Within PBE+D3(BJ), F3OV in P-42_1m is found to have a V/N of 13.6 Å3/atom. Measurements on F3OV (P21/c) find a volume of 13.02 Å³/atom (183 K, diffraction). Within DFT-PBE, fluorite-type Al2Pt in Fm-3m is found to have a V/N of 17.6 Å3/atom. In experiments on it, the volume is 17.20 Å³/atom (diffraction). face-centered cubic Au (+1.6% biaxial strain in the (001) plane) was studied in DFT (LDA), where its V/N equals 16.9 Å3/atom. Experiment gives unstrained Au (Fm-3m) a volume of 16.88 Å³/atom (293 K, diffraction). Within DFT-PBE, CGe3Pb4 in Amm2 (remark: without LO-TO splitting) is found to have a highest phonon wavenumber at q = 0 (without LO–TO splitting) of 384 1/cm. PbTiO2S in P4/mmm (at 7.5 GPa) was studied in DFT-PBEsol, where its lowest Γ-point phonon frequency excluding acoustic modes (imaginary reported as negative) equals -206.7 1/cm. CdPbTe2 in R-3m (-0.75% biaxial strain in the (0001) plane) was studied in r²SCAN+rVV10 (remark: doubtful), where its density of states within about 0.2 eV of the Fermi energy equals 0.059 states/eV per atom. Within PBE0@PBE, ordered Cd0.75Hg0.25S in P3m1 (+2% uniaxial strain along [11-20]) is found to have a theoretical smallest direct gap of 2.126 eV. Within MACE-MPA-0 (machine-learned potential), NTi in Fm-3m (on the lattice of HfN) (remark: without LO-TO splitting) is found to have a highest phonon wavenumber at q = 0 (without LO–TO splitting) of 247 1/cm. NiAs-type MnTe was studied in MS2 (remark: not the ground state), where its net magnetization equals 2.18 Bohr magnetons per atom. GeO4Zr in P2/c was studied in rigid-ion Morse (force field) (remark: without LO-TO splitting), where its highest phonon wavenumber at q = 0 (without LO–TO splitting) equals 976 1/cm. In experiments on GeO4Zr (I41/a), the highest zone-centre phonon is 802 cm⁻¹ (powder, Raman spectroscopy). T1-phase NaNbO3 in Cmcm (-4.5% biaxial strain in the (001) plane, other dimensions held) was studied in MS2, where its reciprocal of the direction-averaged inverse hole effective mass equals 1.838 m_e. Within DFT-PBE, BaO9Pb3Sr2 in P4/mmm (on the lattice of BaSr2Ti3O9) is found to have a theoretical band-gap energy of 0.72 eV. Within PBE0@PBE, cubic perovskite CaCsF3 in Pm-3m (+2.25% shear strain between [110] and [001]) is found to have a theoretical band-gap energy of 10.14 eV. A two-dimensional (2D) nanosheet of CO2Sn2 was studied in DFT-PBE, where its VBM depth below vacuum equals 7.14 eV. L12 Al3Lu (+1% biaxial strain in the (001) plane) was studied in DFT-PBE (remark: doubtful), where its Fermi-surface average of vF equals 6.765 10⁵ m/s. Within DFT-PBEsol, Th2CeO6 in Immm (+1.6% uniaxial strain along [001], other dimensions held) is found to have an elastic strain energy of 3.363 meV/atom and a σ_uniaxial (tensile > 0) of 4.719 GPa. Within DFT-HSE06, S8TaTi2V in Cmm2 (+1.5% biaxial strain in the (100) plane) is found to have a theoretical band-gap energy of 0.00 eV. ordered WSe1.75Te0.25 in P3m1 (-1.5% biaxial strain in the (0001) plane) was studied in PBE0@PBE, where its theoretical band-gap energy equals 1.78 eV. ZrCd2 in I4/mmm was studied in DFT-PBEsol, where its density of states within about 0.2 eV of the Fermi energy equals 0.631 states/eV per atom and its Fermi-surface average of vF equals 5.449 10⁵ m/s. Br3Ca2Cl3Cs2 in Pmm2 was studied in optB88-vdW (remark: doubtful: it includes the strain energy of another functional's geometry), where its E_f equals -2.49 eV per atom. Within DFT-PBEsol, ordered Sn0.5Ge0.5O2 in Cmmm (remark: doubtful: it includes the strain energy of another functional's geometry) is found to have an E_f of -1.71 eV per atom. IIn4SSe2 in Cm was studied in DFT-PBE, where its V/N equals 32.7 Å3/atom. Within SCAN, ordered Sn1.5Ge0.5C in P3m1 is found to have a density of states within about 0.4 eV of the Fermi energy of 0.201 states/eV per atom. C4Hf2NbV in Pmmm (-1% biaxial strain in the (001) plane) was studied in DFT-PBEsol, where its density of states within about 0.2 eV of the Fermi energy equals 0.377 states/eV per atom, its elastic strain energy equals 4.575 meV/atom and its direction-averaged in-plane stress σip (positive for tension) equals -6.263 GPa. Within PBE+D3(BJ), CuAlO2 in P3m1 (remark: doubtful) is found to have a density of states within about 0.2 eV of the Fermi energy of 0.277 states/eV per atom. Within EAM (force field), L10 FePd (remark: without LO-TO splitting) is found to have a highest phonon wavenumber at q = 0 (without LO–TO splitting) of 243 1/cm. O6Si2Zr in C2 was studied in DFT-PBE, where its E_f equals -2.95 eV per atom. Within DFT-PBEsol, Al3Au in Pm-3m is found to have a V/N of 16.2 Å3/atom. Within revPBE, PdPt2Si4Ti in Pm is found to have a density of states within about 0.2 eV of the Fermi energy of 0.587 states/eV per atom. Within GFN1-xTB (tight binding), ordered Ge0.2Si0.8 in Cm (+0.5% biaxial strain in the (100) plane) is found to have an elastic strain energy of 0.545 meV/atom and a direction-averaged in-plane stress σip (positive for tension) of 0.777 GPa. CGe4Si3Sn2 in R3m (at 4 GPa) was studied in DFT-PBEsol, where its theoretical band-gap energy equals 0.00 eV. A two-dimensional (2D) nanosheet of ordered In0.5Ga0.5Se was studied in HSE06@PBE (remark: doubtful), where its electron affinity equals 3.84 eV.